Computed values

HfCdF6 [Fm-3m], (001) face, 12.6 Å thick layer | HISS+SOC | calculated direct band gap: 8.584 eV
LaSbO4 [C2/c], (001) face, 10.2 Å thick layer | DFT-PBEsol | calculated direct band gap: 1.992 eV
AlGaSSe2 [Cc], (010) face, 11.5 Å thick layer | PBEsol+D3(BJ) | calculated direct band gap: 2.012 eV
B7N4P3 [Cm] | rVV10 | calculated direct band gap: 0.729 eV
Ra2GeO4 [I4/mmm], (001) face, 6.7 Å thick layer | HSE12s | calculated direct band gap: 3.071 eV
ULi6O6 [R-3m] | HISS+SOC | calculated direct band gap: 4.738 eV
KNO2 [P21/c] | HSE12s | calculated direct band gap: 5.100 eV
SrHOI [P63mc], (11-20) face, 10.5 Å thick layer | DFT-HSE06 | calculated direct band gap: 4.697 eV
Al2Ga2N3P [R3m], (11-20) face, 8.2 Å thick layer | DFT-HSE06 | calculated direct band gap: 1.474 eV
CuSr2O2Br [R-3m], (11-20) face, 8.0 Å thick layer | PBEsol+U+D3 | calculated direct band gap: 2.258 eV
Tl2PdF6 [P-3m1], (10-11) face, 10.4 Å thick layer | HISS | calculated direct band gap: 4.315 eV
β-BiCsS2, (001) face, 7.2 Å thick layer | DFT-HSE06 | calculated direct band gap: 2.702 eV [expt.: bulk BiCsS2 (β, CsSbS2 type, P21/c): band gap = 1.43 eV]
ZnBaOS [Pca21], (100) face, 9.4 Å thick layer | DFT-HSE06 | calculated direct band gap: 3.238 eV
YKO2 [P63/mmc], (11-20) face, 5.1 Å thick layer | N12-SX | calculated direct band gap: 2.538 eV
CaFAt [P4/nmm], sheet, 1 layer | HSEsol | calculated direct band gap: 4.438 eV
SnZrS2Se2 [Pmn21], ultrathin sheet, 1 layer thick | r²SCAN+D3(BJ) | calculated direct band gap: 1.169 eV
ordered Hf0.5Zr0.5S2 [C2/c] | HISS+SOC | calculated direct band gap: 2.372 eV
Al2NP [R3m], (11-20) face, 5.2 Å thick layer | DFT-HSE06 | calculated direct band gap: 1.703 eV
AuAgK2S2 [C2/m], (010) face, 12.6 Å thick layer | DFT-PBEsol | calculated direct band gap: 2.027 eV
ordered SrS0.25Se0.75 [P2/c], (110) face, 11.0 Å thick layer | DFT-HSE06 | calculated direct band gap: 3.415 eV
Bi2Se3 [P21/m] | HSEsol | calculated direct band gap: 1.552 eV [expt.: Bi2Se3 (layered, ambient-pressure phase, R-3m): band gap = 0.16 eV (optical)]
ordered AlAs0.5Sb0.5 [P3m1], (11-20) face, 4.2 Å thick layer | HSE12 | calculated direct band gap: 2.704 eV
SnGe2 [Imma], (110) face, d_slab = 6.0 Å, hydrogen termination | DFT-HSE06 | calculated direct band gap: 2.840 eV
ordered PbS0.75Se0.25 [P21/m], (100) face, 7.9 Å thick layer | N12-SX | calculated direct band gap: 1.930 eV